Calculated properties

Task: estimate the DFT-r2SCAN result for rhombohedral Y$_2$Ta$_2$Rh$_3$ in R-3m, #166.
Answer: heat of formation -0.51 eV per atom

Q: What does DFT-r2SCAN give for tetragonal BaSrCaFeO$_6$ in P4$_2$/mmc, #131?
A: The electronic density of states near the Fermi level (within about 0.4 eV) is 0.362 states/eV per atom, the spin polarisation of the electronic states near the Fermi level is -87.44 % and the maximum local spin moment is 2.443 μB.

Q: What does SCAN give for cubic ZrMnIrSn in F-43m, #216 (at the lattice parameters of TiMnIrSn)?
A: The maximum local spin moment is 0.000 μB.

Task: estimate the DFT-r2SCAN result for Ti2Ni5 in R-3m.
Answer: cell volume per atom 12.2 Å3/atom

Q: What does DFT-PBEsol give for tetragonal Zn$_2$GaPN$_4$ in I-4, #82?
A: The ε(0) is 10.3.

Q: What does DFT-HSE06 give for monoclinic SbIn$_3$S$_4$Te$_2$ in Cm, #8?
A: The calculated E$_g$^dir is 2.322 eV.

Q: What does DFT-r2SCAN give for orthorhombic HfTiNi$_2$Si$_2$ in Amm2, #38 (ε$_{biax}$ = -1.5% in the (001) plane)?
A: The a is 3.559 Å, the unit cell dimension b is 3.459 Å, the c lattice constant is 13.90 Å, the density ρ is 7.762 g/cm3, the average nearest-neighbour interatomic distance is 2.479 Å and the minimum distance from Ti to its nearest neighbors is 2.395 Å.

Task: estimate the DFT-r2SCAN result for rhombohedral Hf$_2$Ti$_2$NbN$_5$ in R-3m, #166.
Answer: heat of formation -1.75 eV per atom

Task: estimate the DFT-PBEsol result for monoclinic RhCo$_2$Cu$_2$Al$_5$ in C2/m, #12.
Answer: electronic density of states near the Fermi level (within about 0.2 eV) 0.476 states/eV per atom

Q: What does DFT (LDA) give for orthorhombic MgCoSn$_2$ in Cmcm, #63?
A: The electronic density of states near the Fermi level (within about 0.2 eV) is 0.399 states/eV per atom.

Task: estimate the r2SCAN+rVV10 result for orthorhombic Ir$_3$SiO$_8$ in Immm, #71.
Answer: electronic density of states near the Fermi level (within about 0.4 eV) 0.384 states/eV per atom

Q: What does DFT-r2SCAN give for orthorhombic TiPtSi$_2$ in Pmmm, #47?
A: The heat of formation is -0.55 eV per atom.

Q: What does WC give for AgAlS2 in P3m1 (+0.5% uniaxial strain along [11-20])?
A: The cell volume per atom is 18.2 Å3/atom.
In experiments on unstrained AgAlS2 (P3m1), the volume is 18.14 Å³/atom (diffraction).

Task: estimate the PET-MAD-S 1.6+D3(BJ) (machine-learned potential) result for monoclinic C$_{26}$H$_{10}$F$_4$S$_4$ in P2$_1$/c, #14 (under 0.5 GPa pressure) (remark: without LO-TO splitting).
Answer: highest optical phonon frequency at Γ 3220 cm⁻¹

Task: estimate the DFT-r2SCAN result for tetragonal V$_5$MnSi$_2$ in P-4m2, #115 (+0.75% [001] uniaxial strain).
Answer: electronic density of states near the Fermi level (within about 0.2 eV) 0.605 states/eV per atom, E$_{strained}$ − E$_{unstrained}$ 0.866 meV/atom and uniaxial stress (+ tensile, − compressive) 3.119 GPa

Task: estimate the DFT-r2SCAN result for orthorhombic Sn$_3$GeO$_8$ in C222, #21.
Answer: heat of formation -1.74 eV per atom

Task: estimate the DFT-HSE06 result for cubic NpZn$_3$ in Pm-3m, #221 (remark: not the ground state).
Answer: cell volume per atom 19.8 Å3/atom

Task: estimate the DFT-PBEsol result for cubic LiCoC$_4$O$_4$ in P-43m, #215 (under 4 GPa pressure).
Answer: cell volume per atom 15.8 Å3/atom

Task: estimate the DFT-HSE06 result for HfTaV2Ge2 in P4mm.
Answer: calculated band gap 0.00 eV

Q: What does HSE03 give for tetragonal KLiCrO$_4$ in I-4, #82 (+2% (001) biaxial strain, out-of-plane dimension fixed)?
A: The calculated band gap is 4.29 eV.

Q: What does DFT-HSE06 give for monoclinic Pb$_2$LaNbO$_6$ in C2/m, #12?
A: The density ρ is 7.922 g/cm3, the average nearest-neighbour interatomic distance is 2.113 Å, the a is 10.01 Å, the unit cell dimension b is 5.879 Å, the c lattice constant is 6.310 Å and the angle β between the conventional lattice vectors a and c is 123.1 °.

Task: estimate the PBEsol+D3(BJ) result for KNaTl2Cl8 in I-4 (-3% uniaxial strain along [100], other dimensions held).
Answer: calculated E$_g$^dir 1.979 eV

Q: What does PET-OMat-S (machine-learned potential) give for trigonal Sn$_7$Ge$_4$Pb in P3m1, #156?
A: The VRH shear modulus G is 22.02 GPa, the Hill Young's modulus E$_H$ is 55.38 GPa, the C11 is 70.89 GPa, the C12 is 22.96 GPa, the C13 is 18.89 GPa and the C33 is 79.13 GPa.

Task: estimate the PET-OMat-S (machine-learned potential) result for tetragonal PbGeAs$_2$ in I-42d, #122 (remark: doubtful: it relaxed to a cell whose proportions differ from the given one's by over 8%).
Answer: cell volume per atom 27.9 Å3/atom